Sn2GeSiO8 in Cmm2, -2.4% biaxial strain in the (010) plane | SevenNet-0 (machine-learned potential) | atomic volume: 10.2 Å^3/atom
tin molybdenum sulfide (SnMoS4) in P-6m2 | LDA | atomic volume: 18.7 Å^3/atom
Sc3InAlN5 in R3m, +1% biaxial strain in the (0001) plane | PET-OMat-S+D3(BJ) (machine-learned potential) | atomic volume: 11.1 Å^3/atom
ilmenite-type manganese metastannate in R-3, biaxial ε∥ = -1.5%, (0001) plane | SevenNet-l3i5 (machine-learned potential) | atomic volume: 12.4 Å^3/atom; vs lab value: unstrained MnSnO3 (R-3): volume 12.02 Å³/atom (diffraction)